DFT results

Experimentally, PtGe2 (Pnnm) has a volume of 17.39 Å³/atom (diffraction). According to PBEsol, cubic platinum digermanide (PtGe2) (Fm-3m) has a mean atomic volume of 18.0 Å³ per atom.
According to PET-MAD-S 1.6 (machine-learned potential), monoclinic strontium triarsenide (SrAs3) (C2/m) has a formation energy from the elements of -0.73 eV atom⁻¹.